Computed values

compound, space group, system, functional, remark, result, experimental value
Ge2N3H, #36, -, r2SCAN, -, calculated density 4.51 g cm⁻³; energy above the convex hull of competing phases -8 meV/atom; crystal binding energy relative to isolated atoms 4.29 eV per atom, -
Y2O2(O2), #12, "gap: HSE06, wavelength: 589, thickness: 500", "r²SCAN+rVV10 with independent particles and HSE06's gap, where absorption reaches 1 per μm", "by direct transitions alone, 0.25 eV above the indirect gap", photon energy at α = 1 × 10⁴ cm⁻¹ 5.99 eV, -
3R-MoSe2, R3m, -, r²SCAN+D4, -, calculated density 6.69 g cm⁻³; energy above the convex hull of competing phases -237 meV/atom, "MoSe2 (hexagonal, P63/mmc): density = 6.9806 g/cm³ (single crystal)"
CsNbOS2, P4mm, -, PBE, -, net magnetization 0.0 μB/atom, -
Cs2TeSe2, #36, -, r²SCAN+rVV10, -, heat of formation -1.0 eV per atom, -
La5Ru3Al2, #199, -, "PBEsol, quasi-harmonic to first order", -, linear thermal expansivity α averaged from 300 K to 1000 K using the PBEsol functional 10.5 ×10⁻⁶ K⁻¹; average linear thermal expansion coefficient at 300 K (PBEsol) 10.2 ×10⁻⁶ K⁻¹; average Grüneisen parameter at 300 K (PBEsol) 1.36; (∂P/∂T)_V at 300 K from PBEsol 2.33 MPa/K, -
γ-TiH, P42/mmc, -, r2SCAN, -, "minimum directional plasma frequency 2.53 eV; maximum plasma frequency over all directions 4.43 eV; v_F (rms) 3.09 10⁵ m/s; bulk resistivity times mean free path, ρ_0λ 15.3 10⁻¹⁶ Ω m²; best-axis ρλ product 8.8 10⁻¹⁶ Ω m²; product of bulk resistivity and mean free path along the least favourable axis 24.4 10⁻¹⁶ Ω m²", -
PtS, P42/mmc, -, r²SCAN+D4, -, net magnetization 0.0 μB/atom, -
Sr2Au2O5, #84, -, HSE06, -, theoretical minimum direct band gap 0.75 eV, -
ZnTe, #221, -, "r²SCAN+rVV10, for the best-conducting or the mean polarisation", -, ħω_p of the lowest plasmon (most conductive polarisation or polarisation average) 16.42 eV, -
LiNbTe2, #164, -, r2SCAN, -, net magnetization 0.0 μB/atom, -
KAgNb2O6, #146, -, r2SCAN, -, net magnetization 0.0 μB/atom, -
BiSeCl, #12, -, r²SCAN+D4, -, calculated density 5.89 g cm⁻³; energy above the convex hull of competing phases 26 meV/atom, -
MgIn2SnP4, #31, -, r²SCAN+rVV10, -, heat of formation -0.4 eV per atom, -
BaSr4O5, I4/mmm, -, "r²SCAN+rVV10 with independent particles and HSE06's gap, at 589 nm", -, birefringence at 589 nm (if below the direct band gap) 0.002; real part of the refractive index at 589 nm (provided the direct gap exceeds the photon energy) 1.89, -
Rb2Cd2SnSb, P4mm, -, r2SCAN, -, net magnetization 0.0 μB/atom, -
Mg2IrH3, #123, -, "a learned potential, on a structure that the potential relaxed and DFT didn't", -, "volume after relaxation with a machine-learning interatomic potential instead of DFT 11.02 Å³ per atom; MLIP formation energy (MLIP-relaxed structure, no DFT relaxation) -0.347 eV per atom; MLIP energy above competing phases (MLIP-relaxed structure, no DFT relaxation) 29 meV/atom", -
β-LiPb, Pm-3m, -, r2SCAN, -, heat of formation -0.3 eV per atom, "formation enthalpy = -61.2 kJ/mol (β-brass type, 298 K)"
LaCuS2, #14, -, r²SCAN+rVV10, without LO-TO splitting, highest phonon wavenumber at q = 0 (without LO–TO splitting) 306 cm-1, -
CsK2As7P4, #1, -, HSE06 with spin-orbit coupling, -, minimum direct gap minus fundamental gap from HSE06 with spin-orbit coupling 0.09 eV; HSE06 energy gap without minus with spin-orbit interaction 0.02 eV, -
LuPt2In, #225, -, r2SCAN, -, spectral width of the hyperbolic region 0.00 eV; CIELAB chroma 38; perceptual lightness L* 87; colour coordinate a* -4; b* value 37; minimum plasma energy over polarizations 6.88 eV, -
In2MoS2, #156, -, r²SCAN+rVV10, -, calculated density 6.09 g cm⁻³; energy above the convex hull of competing phases 28 meV/atom; crystal binding energy relative to isolated atoms 4.06 eV per atom; Fermi-level density of states 0.20 per eV per atom, -
Mg2BeP2, #156, -, r2SCAN, -, theoretical Kane parameter E_p for the transition across the lowest direct bandgap 0.05 eV, -
Ba2HfZrO6, Fm-3m, -, r2SCAN, -, optical permittivity ε_opt 4.41; lowest optical phonon frequency at Γ 43 cm-1; highest zone-centre vibrational frequency including the LO shift 808 cm-1; mean polar phonon frequency 139 cm-1, -
La2TeI2, #166, -, PBEsol, -, 300 K nanowire resistivity for a square cross section 8 nm on a side 64.9 μΩ-cm, -
SnGeS2, #160, -, r2SCAN, -, calculated density 3.85 g cm⁻³; energy above the convex hull of competing phases 125 meV/atom; crystal binding energy relative to isolated atoms 3.54 eV per atom, -
SmSI, R-3m, -, vdW-DF-cx, 4f moments left out, net magnetization 0.0 μB/atom, -
SnF2, #15, -, r2SCAN, -, volume 18 Å³ per atom, SnF2 (P212121): volume = 18.11 Å³/atom (diffraction)
Pb2Bi2O5, #12, -, r²SCAN+rVV10, -, heat of formation -1.3 eV per atom, -
BeThB2O6, #29, -, r2SCAN, -, optical permittivity ε_opt 3.96; lowest optical phonon frequency at Γ 54 cm-1; highest zone-centre vibrational frequency including the LO shift 1203 cm-1; mean polar phonon frequency 111 cm-1, -
KCuTe, #194, -, r²SCAN+rVV10, -, volume 28 Å³ per atom, volume = 28.57 Å³/atom (diffraction)
InHfF7, #63, -, "r²SCAN, of the electrons alone, at long wavelengths", -, real part of the refractive index 1.454; linear birefringence 0.062, -